Computed values

## 3C-silicon carbide (F$\bar{4}$3m), substitutional Pb impurity at the C site (PbC), neutral, 1e20 defects/cm³
r2SCAN + T-matrix and Boltzmann transport results
remark: this method missed its lab check
κ$_{L}$ reduction at room temperature: 70 %
additional thermal resistivity at room temperature: 4.7 m K/kW

## Mg-Zr codoped zincblende GaN with 16.7% and 16.7% of the cations replaced, respectively, stress-free, one quasi-random Ga32Mg8Zr8N48 cell
GGA-PBEsol results
remark: not checked against measurements
lattice constant a: 4.611 Å

## the transition state in the aqueous cleavage of the Sn-O bond of Sn(OH)3-OSn(OH)3 (a cluster model of SnO2) by OH⁻, no further explicit waters, etchant at 1 mol/L, hydrolysis; at this point: Sn-O breaks
ωB97M-V/SMD//B3LYP-D4 results
Wiberg bond order (WBO) of the tin–oxygen bond to the leaving group: 0.04
q$_{IAO}$(central Sn): 1.99 e
IAO charge on the leaving O: -0.91 e

## pair of neutral Ru and Ir atoms in vacuum, lowest electronic state found, relative to the separate atoms
scalar-relativistic Hartree-Fock results
remark: not checked against measurements; lacks spin-orbit coupling, which matters here
interaction potential at an internuclear distance of 1.1 Å: 148.1 eV
interaction potential at an internuclear distance of 1.2 Å: 89.98 eV
interaction potential at an internuclear distance of 1.3 Å: 54.70 eV
interaction potential at an internuclear distance of 1.4 Å: 33.42 eV
interaction potential at an internuclear distance of 1.5 Å: 20.79 eV
interaction potential at an internuclear distance of 1.6 Å: 13.46 eV

## EtSH adsorbed on Si(111), with one CH3 on each top Si atom, coverage 0.87 per nm², intact
r2SCAN+rVV10 results
closest-contact distance between adsorbate H and surface H atoms not bonded to each other: 2.30 Å

## amorphous multicomponent oxide with In, Ga and Zn cations in a mole ratio of 2:1:2, In atom (bonded to 6 O; 2.84 Å from the defect) at interstitial H (charge -1; as a hydroxyl; nearest metals Zn at 2.3 Å, In at 2.5 Å, Zn at 2.5 Å, In at 2.6 Å and Ga at 2.7 Å)
r²SCAN results
remark: not checked against measurements; a learned potential made the glass; it may ionize in a larger cell; metals trap two of the electrons, and in HSE06 such forms are almost never as stable as charge +1; includes a lasting rearrangement of the glass; without the cell's charged background, about 0.2 eV higher per unit of positive charge; with the core hole its sign may differ
ΔE$_{B}$(In 1s, initial state) with respect to the pristine-film In average: 0.17 eV
initial-state ΔBE(In 1s) vs. the same atom without the defect: 0.12 eV

## the gas-phase dissociative electron attachment e⁻ + Mn(OAc)2 → Mn(OAc) + OAc⁻
ωB97M-V//ωB97X-D3(BJ) results
remark: not checked against measurements
thermodynamic threshold energy at 0 K: 1.75 eV

## amorphous multicomponent oxide with In, Ga and Zn cations in a mole ratio of 3:1:1, Zn atom (bonded to 4 O at 1.87 to 2.12 Å), defect-free, quenched sample 3
LAK on r2SCAN geometries results
remark: such values missed their lab check; a learned potential made the glass
electric quadrupole interaction constant C_Q(⁶⁷Zn): -31.3 MHz

## the gas-phase dissociative ionization e⁻ + GaH(OH) → Ga(OH)⁺ + H + 2 e⁻
ωB97M-V//ωB97X-D3(BJ) results
remark: not checked against measurements
thermodynamic threshold energy at 0 K: 10.62 eV

## In$_{2}$O$_{3}$ with an amorphous structure, In atom (bonded to 5 O; 2.72 Å from the defect) at an O vacancy (charge +2; the missing O was bonded to 3 In; nearest metals In at 2.2 Å, In at 2.6 Å, In at 2.7 Å, In at 3.4 Å and In at 3.7 Å)
HSE06 on r2SCAN geometries results
remark: such values missed their lab check, which had only other elements; a learned potential made the glass; includes a lasting rearrangement of the glass
¹¹⁵In NQCC (C_Q): 252 MHz

## otherwise H-terminated Al$_{0.25}$Ga$_{0.75}$N(0001), reaction NH2* + H* → NH3(g) (recombinative desorption) at two neighbouring top atoms (Ga-NH2 and Ga-H), H on three top atoms in four, 1.04 nm² cell
transition-state theory on RPBE//r2SCAN+rVV10 results
remark: r2SCAN+rVV10 missed its lab check on barriers; one random arrangement of the alloy; the products lie above the transition state; the surface rearranged as it relaxed
log₁₀ of the first-order rate constant for barrier crossing at 700 °C, in s⁻¹: 7.0
log₁₀ of the first-order rate constant for barrier crossing at 900 °C, in s⁻¹: 8.1
log₁₀ of the first-order rate constant for barrier crossing at 1100 °C, in s⁻¹: 9.0

## vacancy-compensated Sc-doped Pca2₁ Hf$_{0.5}$Zr$_{0.5}$O$_{2}$, Sc on 6.25% of cation sites and vacancies on 1.56% of O sites, stress-free, one quasi-random Hf15Zr15Sc2O63 cell, single domain, axis 1 the long one and 3 along the polarization as counted from fluorite
r2SCAN+rVV10 results
remark: not checked against measurements
piezoelectric coefficient d$_{33}$: -2.0 pm/V
piezoelectric coefficient d$_{31}$: -1.9 pm/V
piezoelectric coefficient d$_{32}$: -2.5 pm/V
piezoelectric coefficient d$_{15}$: -2.2 pm/V
piezoelectric coefficient d$_{24}$: 7.8 pm/V
effective d33,f of a film clamped by its substrate, along c: -3.36 pm/V

## non-crystalline HfO$_{2}$ with 6.7 surface OH groups per square nanometer, reaction Ru(tmm)(CO)3 → Ru(tmm)(CO)2* + CO (Ru(tmm)(CO)3 = tricarbonyl(trimethylenemethane)ruthenium) at a full inhibitor layer of ethanol (bound by EtOH + OH* → C2H5O* + H2O; 5.9 per nm²), less one molecule per cell,, 1.19 nm² cell, gas at 10 Pa
transition-state theory on ωB97M-V//r2SCAN+rVV10 results
remark: not checked against measurements; one patch of a glass that a learned potential made; with estimated vibrations
log10 of the site-normalized net reaction rate in s⁻¹ at 150 °C, with competing channels neglected: -19.3
log10 of the site-normalized net reaction rate in s⁻¹ at 250 °C, with competing channels neglected: -15.7
log10 of the site-normalized net reaction rate in s⁻¹ at 350 °C, with competing channels neglected: -13.2

## Ti (P63/mmc), C migration by the interstitial mechanism, in the slowest direction, along [001]
r2SCAN + harmonic transition-state theory results
remark: this method missed its lab check on diffusivities
log10 diffusivity (m²/s, T = 100 °C): -34.5
log10 diffusivity (m²/s, T = 400 °C): -21.8
log10 diffusivity (m²/s, T = 800 °C): -15.8
effective activation energy of diffusivity, −k$_{B}$ d(ln D)/d(1/T), at 400 °C: 2.12 eV
log10 of the diffusion pre-exponential factor D$_{0}$ (m²/s) at 400 °C: -5.8

## FeSi-type cobalt monosilicide, vacancy on the Co sublattice (VCo)
GGA-PBEsol results
remark: not checked against measurements
change in defect formation energy at -1.5% volumetric strain under hydrostatic deformation: -67 meV
change in defect formation energy at +1.5% volumetric strain under hydrostatic deformation: 59 meV
ΔE$_{f}$ at -2% biaxial strain in the (001) plane: -125 meV
ΔE$_{f}$ at +2% biaxial strain in the (001) plane: 83 meV
ΔE$_{f}$ at -1% strain under uniaxial stress along [100]: -20 meV
ΔE$_{f}$ at +1% strain under uniaxial stress along [100]: 17 meV

## amorphous SiO2 with 4.1 OH per nm², RuO4 adsorbed on a full inhibitor layer of HCOOH (bound by HCOOH + OH* → CHO2* + H2O; 4.1 per nm²), 1.45 nm² cell, gas at 10 Pa
transition-state theory on ωB97M-V//r2SCAN+rVV10 results
remark: not checked against measurements; one patch of a glass that a learned potential made; the slab has a lower form; with estimated vibrations
base-10 logarithm of the equilibrium fractional coverage of the intact adsorbate at 250 °C, without reactions: -5.7

## monoclinic ZrO2 (P21/c), K on Zr's site
HSE results
remark: the carriers may be the host's own; a charge may not be stable
upper limit of the stable charge-state range: 1 e

## clean Cu(111) surface, reaction Ru(EtCp)2 → C14H17Ru* + H* (by C-H scission; Ru(EtCp)2 = bis(ethylcyclopentadienyl)ruthenium) at a full inhibitor layer of benzenethiol (bound by PhSH → C6H5S* + ½ H2; 5.4 per nm²), less one molecule per cell,, 1.48 nm² cell
r2SCAN+rVV10 results
remark: not checked against measurements; the inhibitors move aside, over an unknown barrier
ΔE$_{rxn}$ (separated reactants → adsorbed products): 1.90 eV

## gas-phase dissociative ionization e⁻ + acnac → CH3C(O)CHC(CH3)NCH2⁺ + H + 2 e⁻, parent molecule: the neutral radical of the 4-methylamino-3-penten-2-onato ligand
CCSD(T)//ωB97X-D3(BJ) results
remark: not checked against measurements
thermodynamic threshold energy at 0 K: 10.05 eV

## hexagonal Ta$_{5}$N$_{6}$ (P6$_{3}$/mcm)
rev-vdW-DF2 results
volume: 11.1 Å³/atom
experimental value: volume 10.92 Å³/atom (diffraction)

## amorphous multicomponent oxide with In, Ga and Zn cations in a mole ratio of 1:2:1, Ga atom (bonded to 4 O; 2.12 Å from the defect) at an O vacancy (charge +2; the missing O was bonded to 1 In and 2 Ga; nearest metals In at 1.8 Å, Ga at 2.1 Å, Ga at 2.9 Å, Zn at 3.2 Å and Ga at 3.3 Å)
r²SCAN results
remark: not checked against measurements; a learned potential made the glass; without the cell's charged background, about 0.2 eV higher per unit of positive charge; with the core hole its sign may differ
ΔE$_{B}$(Ga 1s, initial state) with respect to the pristine-film Ga average: 0.38 eV
initial-state ΔBE(Ga 1s) vs. the same atom without the defect: 0.34 eV

## polar orthorhombic (Pca21) ZrO2 with Ni on 3.12% of the cation sites and compensating vacancies on 1.56% of the O sites, stress-free, one quasi-random Zr31NiO63 cell, uniform polarization reversal with oxygen crossing the cation planes, through Pbcm
DFT-LDA results
remark: the same calculation in r2SCAN+rVV10 missed its lab check; real films switch at far lower fields
forward intrinsic coercive field (maximum-slope estimate from the switching path): 13.9 MV/cm
theoretical intrinsic coercivity from the steepest slope of the polarization-reversal path, backward: 13.9 MV/cm

## amorphous multicomponent oxide with In, Ga and Zn cations in a mole ratio of 4:2:3, O atom (bonded to 2 In, 1 Ga and 1 Zn; 3.30 Å from the defect) at an O vacancy holding one H (charge +1; as H on metal; the missing O was bonded to 3 In; nearest metals In at 2.0 Å, In at 2.2 Å, In at 2.2 Å, Ga at 3.0 Å and Zn at 3.1 Å)
HSE06 on r2SCAN geometries results
remark: such values missed their lab check; a learned potential made the glass
C_Q (e²qQ/h) of ¹⁷O: -2.79 MHz

## gas-phase dissociation ZnH(SMe) → Zn(SMe) + H
ωB97M-V//ωB97X-D3(BJ) results
remark: not checked against measurements
ΔE$_{diss}$(0 K): 3.35 eV